Simulation summary

Pr3Pt2P (No. 65) / r2SCAN / cell volume per atom: 25.5 Å³ per atom
ThCo2B2C (I4/mmm) / r2SCAN / calculated electronic band gap: 0.00 eV
CsTh3Sb4 (R-3m) / r2SCAN / cell volume per atom: 37.5 Å³ per atom
ZrTaTe4 (Cm) / r2SCAN+rVV10 (remark: the magnetic order is undecided) / net magnetization: 0.17 μ_B/atom
Sr in 20 nm of Ga26In10N36 / VASP (PBE+U) / trap energy E_T − E_V: 0.7844 eV / nonradiative electron capture barrier: 0.556 eV / log10 of the nonradiative SRH lifetime: -3.71 s
−1% strained surface of F–Si–NH–Si–OH dimers / PBE / sum of the strain and steric energies: -0.22 eV per dimer / ionisation energy: 5.03 eV
BaAlF5 (No. 4) / r2SCAN / formation energy: -4.06 eV per atom
half-Heusler MgCuSn, (1 1 0) slab / learned potential, on a structure that it relaxed and DFT didn't / H adsorption energy from a machine-learned potential (structure relaxed with the same potential): -0.16 eV
matlockite-type GdOCl / a learned potential, on slabs that it relaxed and DFT didn't / area-weighted surface energy of the Wulff shape (MLIP-relaxed slabs, no DFT relaxation): 0.62 J m-2 / surface area share of the dominant form in the equilibrium morphology (slabs relaxed by ML potential, not DFT): 54 % / flatness of the equilibrium crystal shape from slabs relaxed with a machine-learning potential rather than DFT: 2.9 / elongation of the Wulff construction from slabs optimized with a machine learning interatomic potential but not with DFT: 1 / Wulff shape sphericity (MLIP-relaxed slabs, no DFT relaxation): 0.77
DyNiSi (No. 62) / r2SCAN / density ρ: 8.22 g/cm3 / energy above the lowest-energy combination of other phases: -22 meV atom⁻¹ / DOS at the Fermi level: 0.57 per eV per atom
SmMg2Si2 (No. 123), (1 1 0) slab / r2SCAN / E_surf: 1.07 J m-2
Cu3Au-type ZrIr3 / PBE / cell volume per atom: 15.7 Å³ per atom; vs lab value: volume 15.29 Å³/atom (diffraction)
CeOs2Si2 (No. 139) / r2SCAN / density ρ: 11.11 g/cm3 / energy above the lowest-energy combination of other phases: -110 meV atom⁻¹ / E_coh per atom: 6.69 eV per atom / DOS at the Fermi level: 0.83 per eV per atom
HfO2: monoclinic HfO2 with 2 Ta added, and 2 Hf and 1 O removed, in charge state +2, structure 70d07e / our DFT code (PBEsol) / total energy change from the initial state: -0.35 eV
Si(111) terminated with 2/3 H and 1/3 Br under −1.5% strain / VASP (PBE) / grafting energy (ΔE_graft): -0.245 eV per site / surface ionization potential: 4.98 eV / electron affinity energy: 4.55 eV
Ti3NiCu2 (P4/mmm) / r2SCAN / largest atomic magnetic moment: 0.73 Bohr magnetons / μ_0M: 0.47 T / absolute spin polarisation at the Fermi level: 14 % / ferromagnetic stabilization energy relative to the lowest competing magnetic order: 12 meV per magnetic atom
Cu–0.23% Zr with a grain size of 30 nm and Σ5(100) twist grain boundaries / our DFT code (PBE) with saddles / activation energy for self-diffusion in the solute-decorated grain boundary: 1.07 eV / solute concentration within the grains: 0.000 at% / E_segr: -0.913 eV / base-10 logarithm of the lifetime in hours: 3.53
CsCu2S2 (No. 139), (1 1 2) slab / PBE / E_vac − E_F: 3.96 eV
CaNi4In (No. 216) / r2SCAN / net magnetization: 0.10 μ_B/atom
Bi2Pd2Pt7Te6 (No. 160) / r2SCAN+rVV10 / formation energy: -0.31 eV per atom
Y2O2BrCl (No. 99) / r2SCAN+rVV10 / density ρ: 4.89 g/cm3 / energy above the lowest-energy combination of other phases: 11 meV atom⁻¹ / E_coh per atom: 6.24 eV per atom
Al-doped 4H-SiC (10^18.4 cm⁻³) grown at 2200 °C with an anion share of 1 / VASP (PBEsol with hybrid band edges) / common logarithm of the number of holes per cubic centimeter: 16.15 / log₁₀ of the charge carried by compensating defects in e per cm³: 15.15 / chemical potential excess over saturation: -1.52 eV
PbHfO3 (No. 46) / HSE06 / calculated electronic band gap: 3.83 eV; vs lab value: PbHfO3 (perovskite, Pbam): band gap 3.4 eV (optical measurement)
LaMgNi4 (No. 216) / r2SCAN (remark: the magnetic order is undecided) / largest atomic magnetic moment: 0.24 Bohr magnetons / μ_0M: 0.09 T / absolute spin polarisation at the Fermi level: 59 % / ferromagnetic stabilization energy relative to the lowest competing magnetic order: 4 meV per magnetic atom